Sr4As3 (Pbam): theory against experiment

Volume
- lab: 30.46 Å³/atom (diffraction)
- calculated, r²SCAN+rVV10: 30.34 Å³/atom